First-principles data

At the r2SCAN level, an isolated sheet of SnPtS4 (C2/m, No. 12) (2-layer) shows an E_vac − E_CBM of 5.1 eV. At the PBE level, Ru2Si(001) (Pnma, No. 62) (7.4 Å thin film) (remark: doubtful: it includes the strain energy of another functional's geometry) shows an E_surf of 2.5 J/m². At the LDA level, GaN(11-20) (R-3m, No. 166) (4.7 Å thin film) (remark: doubtful: it includes the strain energy of another functional's geometry) shows an E_surf of 1.6 J/m². According to PBEsol, a neutral Se-on-S antisite defect in Zn4TeSe2S (P-42m, No. 111) (32-atom host supercell) has a calculated widest gap in the density of states around EF of 1.028 eV and a calculated highest occupied to lowest unoccupied eigenvalue gap of 1.028 eV. At the PBEsol level, a neutral Mn-on-Si antisite defect in MnNi2Si (Fm-3m, No. 225) (32-atom host supercell) shows a mean outward relaxation of the nearest neighbours around the defect of 0.048 Å and a maximum displacement of a host atom from its unrelaxed position of 0.048 Å. According to PET-MAD-S 1.6 (machine-learned potential), L12 Pd3Sn (Pm-3m, No. 221) has an atomic volume of 16 A^3/atom. When it is measured, the volume is 15.71 Å³/atom (diffraction). According to PW91, a neutral Si-on-Hf antisite defect in HfSiO4 (I4_1/amd, No. 141) (36-atom cell, μi = μi(pure element)) (remark: doubtful: it includes the strain energy of another functional's geometry) has a formation enthalpy of 7.3 eV. At the revPBE level, gamma''-FeN(110) (10.5 Å thin film) (remark: doubtful) shows a workfunction of 4.8 eV. According to PET-OMat-S (machine-learned potential), InN (F-43m) has a polycrystalline longitudinal elastic wave velocity vl of 5.401 km s⁻¹, a shear sound speed (polycrystalline) of 2.888 km s⁻¹ and a ΘD (elastic) of 380.3 K. Experimentally, InN (P63mc) has a Debye temperature of 660 K (298 K). According to PBEsol, chalcopyrite CdSnAs2(110) (6.5 Å thin film) has an E_vac − E_CBM of 4.7 eV. Experimentally, CdSnAs2 (I-42d) has an electron affinity of 4.9 eV. At the PBEsol level, SiO2 (P1, No. 1) shows a lattice constant a of 4.932 Å, a cell parameter along the b axis of 7.104 Å and a lattice constant c of 7.109 Å. At the PBEsol level, epsilon-Au3In shows a formation enthalpy of -0.1 eV atom⁻¹. According to PBE, an Al atom occupying a Si lattice site in TaSiC2 (R3m, No. 160) (1 out of 7) has a substitutional energy of -0.4 eV. At the r2SCAN+rVV10 level, an isolated sheet of GeBi2Te4 (R-3m, No. 166) (2-layer) shows an avg. NN distance rNN of 3.027 Å, a separation of the outermost nuclei along the surface normal of 25.03 Å and a mean interlayer distance of 14.03 Å. According to r2SCAN+rVV10, an isolated sheet of WSeTe (P6_3mc, No. 186) (2-layer) has a calculated minimum direct band gap of 0.968 eV. According to rev-vdW-DF2, a sheet of SnPS3 (R-3) (2 layers) has a calculated minimum direct band gap of 1.735 eV.